First-principles data

compound, symmetry, system, method, remark, result, experiment
Fe2PtNi9, Cmmm, -, PBEsol, -, average DOS within approximately ±0.4 eV of the Fermi level 1.097 states/eV per atom; spin polarization near E_F -49.95 %; highest spin magnetic moment among all atomic sites 2.816 Bohr magnetons, -
Sr3NiRhO6, R-3c, -, PBE+U, -, "calculated band gap on the k-point mesh, which may exceed the true gap (0 if below 0.1 eV) 0.00 eV", -
Cs4P3Cl3, Cm, -, LDA, doubtful: it includes the strain energy of another functional's geometry, ΔE_f -1.16 eV/atom, -
AuGaS3, Cc, -, PBE+D3(BJ), -, calculated lowest direct bandgap 0.353 eV, -
AlSb, F-43m, +1.5% biaxial strain in the (001) plane, LDA, -, lowest zone-center optical phonon frequency (negative if imaginary) 309.1 cm-1; one-third of the trace of the high-frequency dielectric tensor 12.07, unstrained AlSb (F-43m): electronic permittivity 9.9
C15 SrIr2, -, "uniaxial strain ∥ [111]: -3.6%, transverse dimensions constant", PBE, -, average DOS within approximately ±0.2 eV of the Fermi level 1.010 states/eV per atom; ΔE vs. the undeformed cell 19.87 meV per atom; uniaxial stress (tension positive) -9.413 GPa, -
tetragonal magnesium orthotitanate, -, under biaxial strain of -3% in the (001) plane, rigid-ion Morse (force field), -, ΔE vs. the undeformed cell 12.60 meV per atom; mean in-plane stress (negative in compression) -6.391 GPa, -
AuCoPtSn, F-43m, -, PBE, -, average DOS within approximately ±0.2 eV of the Fermi level 0.977 states/eV per atom; ⟨v_F⟩ 3.393 10⁵ m/s; spin polarization near E_F -59.96 %; highest spin magnetic moment among all atomic sites 1.662 Bohr magnetons, -
NaPt2S3, R-3m, -, MACE-MPA-0 (machine-learned potential), without LO-TO splitting, highest phonon wavenumber at q = 0 (without LO–TO splitting) 323 cm-1, -
MgGeO3 (magnesium metagermanate), C2/m, -, PBEsol, -, atomic volume 10.9 A^3/atom, "MgGeO3 (C2/c): volume 10.88 Å³/atom (293 K, diffraction)"
tetragonal tungsten disilicide, -, -2.25% uniaxial deformation along [100], optB88-vdW, -, average DOS within approximately ±0.2 eV of the Fermi level 0.111 states/eV per atom; ΔE vs. the undeformed cell 8.340 meV per atom; uniaxial stress (tension positive) -8.716 GPa, -
HfZrO4 (HZO), P21/m, under biaxial strain of +2% in the (001) plane, PBE, -, directionally averaged hole effective mass (harmonic mean) 1.206 m0, -
SrBi3, Pm-3m, -, PBEsol, -, atomic volume 31.0 A^3/atom, -
Zn2ZrTiO6, C2/m, +2% biaxial strain in the (001) plane, PET-OMat-S (machine-learned potential), -, ΔE vs. the undeformed cell 6.638 meV per atom; mean in-plane stress (negative in compression) 4.128 GPa, -
LaPd3B, Pm-3m, -, PBE, -, average DOS within approximately ±0.2 eV of the Fermi level 0.876 states/eV per atom, -
2H-tungsten diselenide, -, -, r2SCAN+rVV10, without LO-TO splitting, highest phonon wavenumber at q = 0 (without LO–TO splitting) 311 cm-1, highest zone-centre phonon 310 cm⁻¹ (resonant Raman scattering)
Mg2GeZnS4, P4mm, shear strain of +3% between the [100] and [001] directions, r2SCAN, -, shear stress 1.332 GPa, -
Al3PAs2, P3m1, under biaxial strain of +1.5% in the (0001) plane, SevenNet-l3i5 (machine-learned potential), -, ΔE vs. the undeformed cell 4.705 meV per atom; mean in-plane stress (negative in compression) 2.184 GPa, -
Nb2MoVO8, Pm, +1% uniaxial deformation along [100], MACE-MPA-0 (machine-learned potential), doubtful: it relaxed to a cell whose proportions differ from the given one's by over 8%, ΔE vs. the undeformed cell 0.340 meV per atom; uniaxial stress (tension positive) 0.886 GPa, -
Nb3TaO8, Cmmm, on the lattice of Nb3VO8, PBEsol, -, average DOS within approximately ±0.4 eV of the Fermi level 0.467 states/eV per atom, -
hcp silver, P63/mmc, under biaxial strain of +1.5% in the (0001) plane, PBE, -, average DOS within approximately ±0.2 eV of the Fermi level 0.295 states/eV per atom; ⟨v_F⟩ 13.11 10⁵ m/s; ΔE vs. the undeformed cell 3.738 meV per atom; mean in-plane stress (negative in compression) 2.219 GPa, -
MgGeN2 (magnesium germanium nitride), P3m1, under biaxial strain of +0.5% in the (0001) plane, LDA, -, ΔE vs. the undeformed cell 0.592 meV per atom; mean in-plane stress (negative in compression) 1.615 GPa, -
ReSSe, P63mc, -, LDA, doubtful: it includes the strain energy of another functional's geometry, ΔE_f -0.31 eV/atom, -
PbSi2N4, Imma, -, MACE-MPA-0+D3(BJ) (machine-learned potential), -, ΔE_f -0.19 eV/atom, -
InSc2BN4, Cm, under biaxial strain of -0.75% in the (010) plane, PBEsol, -, calculated lowest direct bandgap 1.025 eV, -
RbFeTe2, C2/c, -, PET-OMat-S (machine-learned potential), -, compression modulus 12 GPa, -
Cu6SbAsSe8, Amm2, under biaxial strain of -0.75% in the (001) plane, PET-OMat-S (machine-learned potential), -, atomic volume 22.6 A^3/atom, -
Ga2AlPAs2, I-4m2, under biaxial strain of -3.6% in the (100) plane, PBEsol, -, m_e* 0.34 m0, -
MgZnO2, Cmmm, "initial space group Cmmm, variant 1", GW (G₀W₀@PBEsol), -, calculated VBM–CBM gap 3.71 eV, Mg0.5Zn0.5O (alloy): band gap 4.5 eV (film)
AgAlS2 (silver aluminium sulfide), P3m1, +2% uniaxial deformation along [1-100], PBEsol, -, average strain perpendicular to the loading direction -0.503 %, -
InScZnO4, R3m, +3% uniaxial deformation along [1-100], LAK, -, m_e* 0.29 m0, -
SnGeSi2O8, P1, under biaxial strain of +2.4% in the (001) plane, PET-OMAD-S (machine-learned potential), -, ΔE vs. the undeformed cell 1.738 meV per atom; mean in-plane stress (negative in compression) 0.735 GPa, -